Experiment gives Sr3(PO4)2 (R-3m) a bulk modulus of 89.5 GPa (powder, room-temperature synchrotron XRD in multianvil press to 20 GPa). We ran r²SCAN+rVV10 on palmierite-type Sr$_{3}$(PO$_{4}$)$_{2}$ and found that its bulk modulus B is 103 GPa.
When BeCl2 (Ibam) is measured, the formation enthalpy is -490 kJ/mol (powder, 298 K, reaction calorimetry). When α-BeCl$_{2}$ [Ibam, #72] is calculated with r²SCAN+rVV10, the formation enthalpy is -1.69 eV per atom.
As measured, SrCrO4 (P21/c) has a = 7.065, b = 7.376, c = 6.741 Å (monazite-type, P21/n setting, powder XRD, on the paper's own axes). We ran BLYP on SrCrO4 [P21/c] and found that its lattice parameter along the a axis is 6.929 Å, its b-axis lattice constant is 7.566 Å, its cell length c is 8.779 Å and its unit cell parameter beta is 126.14 degrees.
In experiments on Li2Te (Fm-3m), the volume is 22.93 Å³/atom (diffraction). When antifluorite Li$_{2}$Te is calculated with rev-vdW-DF2, the atomic volume is 22.8 A^3/atom.
When NaBr (Fm-3m) is measured, the shear modulus is 11.41 GPa (rock salt, 300 K, Hill average of single-crystal constants, ultrasonic pulse), the Young's modulus is 29.26 GPa (NaCl structure, polycrystal, 298 K, Voigt-Reuss-Hill average of single-crystal constants, from single-crystal elastic constants), the Poisson's ratio is 0.26 (cubic, polycrystal, 293 K), the C11 is 38.7 GPa (rock-salt, single crystal, 293 K) and the C12 is 10.01 GPa (300 K). When rock-salt NaBr [Fm-3m] is calculated with B3LYP, the isotropic modulus of rigidity is 11.4 GPa, the E$_{iso}$ is 28.6 GPa, the polycrystalline Poisson's ratio ν is 0.253, the elastic stiffness constant C$_{11}$ is 36.4 GPa, the elastic stiffness constant C$_{12}$ is 10.7 GPa and the elastic stiffness constant C$_{13}$ is 10.7 GPa.
We ran MS2 on orthorhombic Ba$_{2}$SmInSe$_{5}$ [Cmc2$_{1}$, #36] (remark: 4f levels left out) and found that its theoretical smallest valence-to-conduction band separation at the same k-point is 1.40 eV.
When sinoite (Si$_{2}$ON$_{2}$) is calculated with r²SCAN0, the theoretical smallest valence-to-conduction band separation at the same k-point is 7.68 eV.
When topaz-OH (Al$_{2}$SiO$_{4}$(OH)$_{2}$) [Pnma, #62] is calculated with DFT-PBEsol, the lattice parameter along the a axis is 8.980 Å, the b-axis lattice constant is 8.549 Å and the cell length c is 4.664 Å.
When ZnS (F-43m) is measured, the electronic permittivity is 5.2 (sphalerite). When zinc-blende ZnS [F$\bar{4}$3m, #216] is calculated with hybrid DFT (HSE06), the high-frequency dielectric constant is 5.13.
When monoclinic CrS [C2/c, #15] is calculated with BLYP (remark: in its own antiferromagnetic order), the magnetic moment per atom is 0.00 Bohr magnetons per atom.
We ran hybrid DFT (HSE06) on orthorhombic CaGa$_{2}$O$_{4}$ [Pna2$_{1}$, #33] and found that its theoretical smallest valence-to-conduction band separation at the same k-point is 4.86 eV.
We ran hybrid DFT (HSE06) on orthorhombic Pb$_{3}$Bi$_{2}$S$_{6}$ [Cmcm, #63] (remark: it relaxed far from the starting structure) and found that its theoretical E$_{g}$ is 1.20 eV.
We ran r²SCAN+rVV10 on L12 ScPt$_{3}$ [Pm$\bar{3}$m, #221] and found that its energy required to separate the solid into free neutral atoms is 6.76 eV per atom.
Measurements on MgTiO3 (R-3) find a = 5.054, c = 13.898 Å (ilmenite, ceramic, hexagonal setting, X-ray diffraction). When geikielite (MgTiO3) [R-3] is calculated with B3LYP, the lattice parameter along the a axis is 5.074 Å and the cell length c is 13.994 Å.
When rhombohedral Na$_{3}$Sn$_{2}$ClF$_{6}$ [R$\bar{3}$c, #167] is calculated with hybrid DFT (HSE06), the theoretical smallest valence-to-conduction band separation at the same k-point is 4.60 eV.
Measurements on BeAlSiO4(OH) (P21/c) find a formation enthalpy of -2533 kJ/mol (euclase, 298 K). We ran vdW-DF3-opt2 on BeAlSiO4(OH) [P21/c] and found that its formation enthalpy is -2.74 eV per atom.
When cubic Sr [Fm$\bar{3}$m, #225] is calculated with OFR2, the magnetic moment per atom is 0.00 Bohr magnetons per atom.
Experimentally, ScAlO3 (Pnma) has a volume of 9.30 Å³/atom (293 K, diffraction). When ScAlO3 perovskite [Pnma] is calculated with BLYP, the atomic volume is 9.8 A^3/atom.
Experiment gives CrOCl (Pmmn) a = 3.179 Å (on the paper's own axes). We ran DFT-PBEsol on orthorhombic CrOCl [Pmmn, #59] and found that its lattice parameter along the a axis is 3.128 Å, its b-axis lattice constant is 3.840 Å and its cell length c is 8.176 Å.
Experimentally, La3Se4 (I-43d) has a volume of 26.45 Å³/atom (diffraction). We ran DFT (LDA) on Th3P4-type La$_{3}$Se$_{4}$ and found that its atomic volume is 25.0 A^3/atom.
Experimentally, HgCl2 (Pnma) has a formation enthalpy of -224.3 kJ/mol (orthorhombic). When HgCl2 [Pnma] is calculated with SCAN, the formation enthalpy is -0.76 eV per atom.
We ran SCAN on orthorhombic Cs$_{2}$AgVS$_{4}$ [Fddd, #70] and found that its formation enthalpy is -1.17 eV per atom.
We ran DD-RSH-CAM with spin-orbit coupling on hexagonal K$_{2}$ReH$_{9}$ [P$\bar{6}$2m, #189] (on the r2SCAN structure) and found that its theoretical E$_{g}$ is 8.24 eV.
As measured, ZnGa2Se4 (I-4) has a band gap of 2.2 eV (defect chalcopyrite, 298 K, approximate). When defect chalcopyrite ZnGa$_{2}$Se$_{4}$ [I$\bar{4}$, #82] (on the r2SCAN structure) is calculated with LAK, the theoretical smallest valence-to-conduction band separation at the same k-point is 2.42 eV.
Experimentally, FeWO4 (P2/c) has a = 4.725, b = 5.696, c = 4.95 Å (neutron powder diffraction, on the paper's own axes). We ran revTPSS on wolframite-type FeWO$_{4}$ and found that its lattice parameter along the a axis is 4.689 Å, its b-axis lattice constant is 5.709 Å, its cell length c is 4.927 Å and its unit cell parameter beta is 89.28 degrees.
When LaNi (Cmcm) is measured, the formation enthalpy is -49.6 kJ/mol (298 K, high temperature calorimetry). When orthorhombic LaNi [Cmcm, #63] is calculated with HSEsol, the formation enthalpy is -0.29 eV per atom.
When orthorhombic Ga$_{2}$Sn$_{2}$S$_{5}$ [Pna2$_{1}$, #33] is calculated with B3LYP, the theoretical smallest valence-to-conduction band separation at the same k-point is 3.15 eV.
In experiments on CoSb2O6 (P42/mnm), a = 4.649, c = 9.276 Å (trirutile). When trirutile CoSb$_{2}$O$_{6}$ is calculated with vdW-DF3-opt2, the lattice parameter along the a axis is 4.680 Å and the cell length c is 9.453 Å.
Measurements on Nb3Au (Pm-3n) find a Debye temperature of 280 K (A15, calorimetric). We ran SCAN on cubic Nb$_{3}$Au [Pm$\bar{3}$n, #223] and found that its longitudinal sound velocity is 5.11 km/s, its v$_{T}$ is 2.52 km/s and its T$_{D}$ is 318 K.
When CaB3O3(OH)5·4H2O [P21/c] is calculated with DFT (r2SCAN), the formation enthalpy is -1.63 eV per atom.
When orthorhombic LaNi$_{12}$B$_{6}$ [Cmc2$_{1}$, #36] is calculated with DFT (r2SCAN), the longitudinal sound velocity is 6.59 km/s, the v$_{T}$ is 3.60 km/s and the T$_{D}$ is 552 K.
Experiment gives Tl4CdI6 (P4/mnc) a = 9.229, c = 9.605 Å (293 K, diffraction). We ran DFT (LDA) on tetragonal Tl$_{4}$CdI$_{6}$ [P4/mnc, #128] and found that its lattice parameter along the a axis is 8.799 Å and its cell length c is 9.448 Å.